Computed values

CdMnSSe in No. 156, NM calculation / DFT-PBE / energy relative to the FM-initialized state: 1669 meV per Mn atom
AlIn₂Sb₃ in No. 119 / DFT-PBEsol / cell volume per atom: 32.8 Å3/atom
Mn₂SSe in No. 21, shear strain of +2.25% between the [001] and [100] directions / TPSS / magnetic moment per atom: 0.00 μB/atom
C₂Cs₂Pt in No. 164 / HSEsol / calculated energy gap: 1.82 eV
Si₅Sn in No. 44, 1.5 GPa / MACE-MPA-0 (machine-learned potential) / cell volume per atom: 22.4 Å3/atom
InLiO in No. 123, under biaxial strain of -0.75% in the (001) plane / SevenNet-l3i5 (machine-learned potential) (remark: without LO-TO splitting) / ω_max(Γ): 423 cm-1
CdInO₄Sc in No. 160 / DFT-r2SCAN (remark: doubtful: it includes the strain energy of another functional's geometry) / formation energy from the elements: -2.32 eV/atom
LaO₆Sc₂Y in No. 123 / DFT-PBEsol / hole effective mass (harmonic mean over directions): 0.693 m0
K₂Te₃ in No. 62, shear strain of +3.6% between the [010] and [001] directions / PBE+D3(BJ) / hole effective mass (harmonic mean over directions): 1.131 m0 / strain-induced change in total energy: 1.123 meV/atom / σ_shear: 0.275 GPa
HfMgO₃ in No. 161 / DFT (LDA) (remark: doubtful: it includes the strain energy of another functional's geometry) / formation energy from the elements: -3.50 eV/atom
Ga₄Ni₃Pt in No. 65 / DFT-PBEsol / cell volume per atom: 12.6 Å3/atom
Ag₂AuSn in No. 225 / SCAN / formation energy from the elements: 0.06 eV/atom
AuGaLuSc in No. 216 / DFT-PBEsol / length of lattice vector a: 6.831 Å / ρ: 10.14 g/cm³ / mean nearest-neighbor separation: 2.958 Å
N₆Nb₅Ta in No. 187, 5 GPa / DFT-PBE / cell volume per atom: 10.6 Å3/atom
SSeSn₂ in No. 31 / DFT (LDA) (remark: doubtful: it includes the strain energy of another functional's geometry) / formation energy from the elements: -0.48 eV/atom
O₄SiZr in No. 216 / DFT-PBE / shear modulus (VRH average): 20.60 GPa / VRH Young's modulus: 57.94 GPa / elastic stiffness c11: 121.3 GPa / elastic stiffness c12: 94.32 GPa / elastic stiffness c44: 27.36 GPa; vs experimental value: O4SiZr (zircon, I41/amd): shear modulus = 98.5 GPa (293 K, resonant ultrasound spectroscopy), Young's modulus = 195 GPa (298 K)